DFT results

compound, symmetry, case, functional, remark, result, measured
GaAl3P2Sb2, R3m, -, LDA, -, calculated band-gap energy 0.00 eV, -
intermetallic HfFeIrGa, "F-43m, No. 216", -, HSE06, -, bulk modulus B_0 216 GPa, -
actinium copper fluoride (AcCuF6), "C2/m, No. 12", at a pressure of 5 GPa, PBEsol, -, maximum phonon frequency at Γ (simulation cell) 583.2 cm⁻¹; highest spin magnetic moment among all atomic sites 1.103 μ_B, -
KSrRhF6, P312, -, PBEsol, -, volume per atom 16.4 A^3/atom, -
PNO, "Cc, No. 9", (001) in-plane biaxial strain of +2%, HSE06, -, calculated minimum vertical band gap 7.026 eV; E_strain 2.291 meV per atom; average in-plane stress (tensile positive) 1.715 GPa, -
SrPb2SiCl2, "Immm, No. 71", -, r2SCAN, doubtful: it includes the strain energy of another functional's geometry, formation energy -1.03 eV per atom, -
Ag2InBS4, "I-4, No. 82", "(001) biaxial strain, ε_∥ = +3%, ε_⊥ = 0", r2SCAN, without LO-TO splitting, maximum zone-center phonon frequency (no LO-TO splitting) 556 cm⁻¹, -
MnIn, P6/mmm, +1% uniaxial strain along [11-20], HSE06, -, DOS within ~0.2 eV of E_F 0.443 states/eV per atom; spin polarization near the Fermi level -25.91 %; highest spin magnetic moment among all atomic sites 4.274 μ_B; E_strain 0.548 meV per atom; uniaxial normal stress (compression negative) 0.740 GPa, -
majindeite (Mg2Mo3O8), -, -, r2SCAN, "doubtful: the cells may differ in a second way, such as a distortion that only some of them made, so their differences needn't come from the stated change", calculated band-gap energy 1.05 eV, -
Hg4S3Se, "Pmn2_1, No. 31", -, PET-OMat-S (machine-learned potential), -, bulk modulus B_0 47 GPa, -
Al3BN4, P-43m, at 1.5 GPa, LDA, -, calculated band-gap energy 3.28 eV, -
YSi2, P6/mmm, -, r2SCAN, -, volume per atom 19.1 A^3/atom, volume 17.71 Å³/atom (diffraction)